Calculated properties

Formula; Symmetry; measured; Theory; Atomic volume [Å³/atom]
CoVB₃; Cmcm; volume 7.95 Å³/atom (diffraction); DFT-r2SCAN; 7.7
Ba2OTe; P4/nmm; volume 31.49 Å³/atom (200 K, diffraction); r2SCAN+rVV10; 31.7
Al₂Si₂O₇; C2/c; -; DFT-HSE06; 10.6
Y5AuTe4; I4/m; -; DFT-HSE06; 28.7
Hf₆C; P3̄1m; -; DFT-r2SCAN; 20.1
La₄ON₂; R3̄m; -; DFT-r2SCAN; 21.4
BaMn2O3; Immm; volume 14.23 Å³/atom (diffraction); DFT-r2SCAN; 14.0
thortveitite-type Mg2As2O7; C2/m; volume 11.77 Å³/atom (diffraction); r2SCANh; 11.7
double perovskite NbLa₂LiO₆; -; -; DFT-HSE06; 12.9
AcOCl; P4/nmm; volume 21.31 Å³/atom (diffraction); DFT-r2SCAN; 21.6
Mg2Cd3Se5; I-4m2; -; r2SCAN+rVV10; 27.4
Ag₅Mg; Cmmm; -; revTPSS; 16.9
Sc₂C; P3̄m1; -; r2SCAN+D4; 17.9
BaY2F8; C2/m; -; DFT-r2SCAN; 14.0
ZnHg₂S₃; Imm2; -; DFT-r2SCAN; 23.6
CdAg₂SiSe₄; I4̄2m; -; DFT-r2SCAN; 25.7
NbCoO₄; C2/m; volume 11.76 Å³/atom (diffraction); r2SCAN+U; 11.8
Sn₂PdNi; Pmc2₁; -; DFT-r2SCAN; 18.1
LaZnSbO; P4/nmm; -; DFT-r2SCAN; 21.4
RhAs; Pnma; volume 15.09 Å³/atom (diffraction); DFT-PBEsol; 15.3
B1 CaO; -; volume 13.92 Å³/atom (300 K, diffraction); r2SCAN0; 13.7
RuAl2; I4/mmm; -; DFT-r2SCAN; 13.7
TaZrO₄; P2₁/c; -; DFT-HSE06; 12.3
Co₇Fe₃; C2/m; -; r2SCAN+rVV10; 11.1